First-principles data

When AlLaO3 (Pm-3m) is measured, the volume is 11.08 Å³/atom (diffraction). According to SevenNet-0 (machine-learned potential), AlLaO3 in P3m1 has a V/N of 14.1 Å³/atom.
According to GGA-PBEsol, InAu3O2 in Pmma (+0.75% uniaxial strain along [001]) has a V/N of 18.7 Å³/atom.
At the PET-OMat-S (machine-learned potential) level, O4TiV in P-421m (-2% uniaxial strain along [001]) shows a V/N of 10.4 Å³/atom.
According to DFT-LDA, CoGeRuSi in P4mm (-1% biaxial strain in the (110) plane) has a V/N of 12.3 Å³/atom.
At the revPBE level, MnNi6Pt in P4/mmm shows a V/N of 12.1 Å³/atom.
At the PET-OMat-S (machine-learned potential) level, HfZr2NbO8 in R-3m shows a V/N of 11.0 Å³/atom.
At the PET-OMat-S (machine-learned potential) level, C2Na2Pd in P-3m1 (-2% biaxial strain in the (0001) plane) shows a V/N of 17.8 Å³/atom.
At the rigid-ion Morse (force field) level, ordered SrZr0.5Ti0.5O3 in I4/m (at 1.5 GPa) shows a V/N of 13.0 Å³/atom.
At the GGA-PBE level, AlNb in I41/amd shows a V/N of 16.9 Å³/atom.
According to WC, PbSn in P4/mmm has a V/N of 30.1 Å³/atom.
At the GGA-PBEsol level, GaInN2 in P3m1 shows a V/N of 13.4 Å³/atom.
As measured, Ba2O3Zn (C2/c) has a volume of 17.36 Å³/atom (diffraction). At the GGA-PBE level, Ba2O3Zn in C2/c shows a V/N of 18.0 Å³/atom.
At the GGA-PBE level, MoAg in Cmme shows a V/N of 16.9 Å³/atom.
Measurements on As2Ru (Pnnm) at ambient pressure find a volume of 16.61 Å³/atom (diffraction). At the GGA-PBE level, anduoite (As2Ru) (at 4 GPa) shows a V/N of 16.9 Å³/atom.
According to GGA-PBE, InGa4P5 in R3m has a V/N of 22.0 Å³/atom.
According to PBE+U, FeNb2O9Sr3 in P-3m1 has a V/N of 13.3 Å³/atom.
According to GGA-PBEsol, FePd2Pt in Fm-3m (at 6 GPa) has a V/N of 13.9 Å³/atom.
At the MACE-MPA-0 (machine-learned potential) level, Li2NbO6Sb in R-3 shows a V/N of 11.0 Å³/atom.
According to MACE-MPA-0+D3(BJ) (machine-learned potential), ordered AlIn0.5Ga0.5Se3 in P-6m2 has a V/N of 24.1 Å³/atom.
Measurements on unstrained CSi (F-43m) find a volume of 10.35 Å³/atom (diffraction). At the PET-MAD-S 1.6 (machine-learned potential) level, zinc-blende CSi (+1% biaxial strain in the (001) plane) shows a V/N of 10.5 Å³/atom.
At the GFN1-xTB (tight binding) level, ordered W0.5Mo0.5S0.5Se1.5 in P3m1 (-1% biaxial strain in the (0001) plane) shows a V/N of 18.4 Å³/atom.
According to PBE+U, spinel Ni3O4 has a V/N of 9.5 Å³/atom.
According to DFT-LDA, GaInNSb in P3m1 has a V/N of 19.7 Å³/atom.
At the PBE+U level, Na2CoNiF6 in C2 shows a V/N of 13.2 Å³/atom.